DFT results

crystal  symmetry  case  observed  theory  calculated direct band gap [eV]
Ge1 Mg1 O3  C2/m, no. 12  -  Ge1 Mg1 O3 (Pbca): optical gap = 5.68 eV (polycrystal, 295 K, diffuse reflectance)  r²SCANh  4.594
Hf1 Mg1 O5 Si1  Cc, no. 9  under 12 GPa pressure  -  HSE  6.313